{"compound": "ordered Mg0.2Zn0.8Se0.6Te0.4", "space_group": "Cm", "system": "+2% equibiaxial strain in (001), other strain components zero", "method": "r²SCAN", "static dielectric constant": 10}
{"compound": "HfMg2O4", "space_group": "Fd-3m", "system": "under 16 GPa pressure", "method": "PET-MAD-S 1.6 (machine-learned potential)", "mean κ_lat (T = 300 K) [W/(m·K)]": 24.99, "isotopically pure lattice thermal conductivity κ_pure at 300 K, averaged over x, y and z [W/(m·K)]": 25.55}
{"compound": "ordered Ga0.5Al0.5P", "space_group": "P-4m2", "method": "PBEsol", "minimum optical phonon frequency ω_min at the Γ point (imaginary modes negative) [cm⁻¹]": 116.5, "mean κ_lat (T = 300 K) [W/(m·K)]": 46.40, "phonon thermal conductivity perpendicular to the c-axis at 300 K [W/(m·K)]": 48.99, "κL along the c axis at 300 K [W/(m·K)]": 41.22, "isotopically pure lattice thermal conductivity κ_pure at 300 K, averaged over x, y and z [W/(m·K)]": 47.48}
{"compound": "CoSn2", "space_group": "I4/mcm", "system": "+2.4% uniaxial strain along [100], other dimensions held", "method": "r²SCAN", "remark": "without LO-TO splitting", "ω_max(Γ) [cm⁻¹]": 216}
{"compound": "ordered AuGaSe1.5S0.5", "space_group": "Cm", "method": "r²SCAN", "directional harmonic mean hole mass ⟨1/mh*⟩⁻¹ [m_0]": 0.518, "ω_max(Γ) of the simulation cell [cm⁻¹]": 345.4, "enthalpy of mixing ΔH_mix from the I-42m end members AuGaSe2 and AuGaS2 [meV per atom]": 1.940}
{"compound": "Al2Fe3Mo", "space_group": "P3m1", "method": "MACE-MPA-0 (machine-learned potential)", "volume per atom [Å^3/atom]": 13}
{"compound": "orthorhombic tridymite (SiO2)", "space_group": "C2221", "method": "PBEsol", "volume per atom [Å^3/atom]": 15, "measured": "volume 15.08 Å³/atom (diffraction)"}
{"compound": "AgNNi3", "space_group": "Pm-3m", "method": "PBEsol", "mean density of states in a window of roughly ±0.2 eV centred on EF [states/eV per atom]": 1.042, "largest on-site spin moment [μ_B]": 0.000}
{"compound": "Au3Se4V", "space_group": "P-43m", "system": "-0.75% isotropic strain within the (110) plane", "method": "PBEsol", "calculated minimum vertical band gap [eV]": 0.787}
{"compound": "CdMg5O6", "space_group": "P4/mmm", "method": "DD-r2SCANH", "calculated band gap Eg [eV]": 4.3}
{"compound": "Mg5TeSe4", "space_group": "Immm", "method": "r²SCAN", "remark": "without LO-TO splitting", "ω_max(Γ) [cm⁻¹]": 296}
{"compound": "CuTiW", "space_group": "P4/nmm", "system": "+1.2% isotropic strain within the (110) plane", "method": "EAM (force field)", "volume per atom [Å^3/atom]": 16}